tetragonal CuAl<sub>2</sub> [I4/mmm]
functional: HSE06
density of states within about 0.2 eV of the Fermi level: 0.274 states/eV per atom
mean Fermi velocity: 14.09 10⁵ m/s
energy relative to the I4/mcm structure: 60.43 meV/atom

SbGaO3 [Pm-3m]
functional: LDA (VWN)
remark: doubtful
hole mass (harmonic mean over directions): 1.326 m_e

cubic strontium titanate
functional: HSE06
mean electron mass: 0.57 electron masses
measured: electron mass = 1.5 mₑ (a cyclotron mass, at a low temperature, by quantum oscillations, on electron-doped single crystals)

tetragonal Pb<sub>2</sub>SeS [P4/mmm]
functional: r2SCAN
lattice constant a: 4.301 Å
lattice constant c: 6.078 Å
density: 7.760 g/cm³
mean distance to the nearest neighbour: 3.039 Å
shortest distance from S to its first shell of neighbours: 3.039 Å
longest distance from S to its first shell of neighbours: 3.041 Å

chalcopyrite-type CuPN<sub>2</sub>, -2.4% strain along the [001] axis, no transverse cell relaxation
functional: HSE06
onset of strong absorption (10 per μm): 4.889 eV
reflectance at 589 nm: 14.68 %
refractive index at 589 nm: 2.242
extinction coefficient at 589 nm: 0.000
refractive index at 193 nm: 2.554
extinction coefficient at 193 nm: 0.726

monoclinic AlCaCuSe<sub>3</sub> [Cm]
functional: HSE06
mean distance from the Ca site to its 4 nearest neighbours: 2.838 Å

tetragonal Cr<sub>2</sub>C (dichromium carbide) [I4/mcm], in the Cr<sub>2</sub>B lattice
functional: PBEsol+DMFT
largest lasting moment of a d shell in the paramagnet: 0.217 μB
largest instantaneous moment of a d shell: 1.918 μB
mass enhancement of the quasiparticles: 1.271

RbLiZnS2 [I-4m2]
functional: PBEsol
volume: 20.9 Å³ per atom

RhGa [P213], -1% biaxial strain in the (001) plane
functional: r2SCAN
calculated band gap: 0.00 eV

trigonal AlGa<sub>3</sub>PAs<sub>3</sub> [P3m1]
functional: PBEsol
bulk modulus: 73 GPa

triclinic C<sub>4</sub>H<sub>10</sub>Br<sub>2</sub>CuN<sub>10</sub> [P-1], under 4 GPa
functional: r2SCAN+D3(BJ)
hole mass (harmonic mean over directions): 2.660 m_e
largest spin moment on one atom: 0.588 μB

MoReS4 [P-6m2], at 0.5 GPa
functional: SCAN
density of states within about 0.2 eV of the Fermi level: 0.458 states/eV per atom
spin polarisation near the Fermi level: 46.47 %
largest spin moment on one atom: 0.634 μB

monoclinic Ni<sub>3</sub>CoTi<sub>4</sub> [Cm], Cm chemical order, 25% hetero-pairs
functional: PET-OMat-S (machine-learned potential)
energy relative to the Cm order with 50% unlike pairs: -7.417 meV/atom

trigonal BiGaSe<sub>2</sub>Te [P3m1], +0.8% equibiaxial strain in (0001)
functional: LDA
density of states within about 0.2 eV of the Fermi level: 0.108 states/eV per atom
energy relative to the unstrained cell: 0.903 meV/atom
mean in-plane stress, positive in tension: 0.753 GPa

tetragonal TcK<sub>2</sub>FCl<sub>5</sub> [I4mm]
functional: WC
density of states within about 0.2 eV of the Fermi level: 1.344 states/eV per atom

monoclinic FeSeO [P2<sub>1</sub>/c], under 5 GPa
functional: PBEsol+DMFT
remark: doubtful: the result may owe much to the strain of another method's geometry
largest lasting moment of a d shell in the paramagnet: 0.090 μB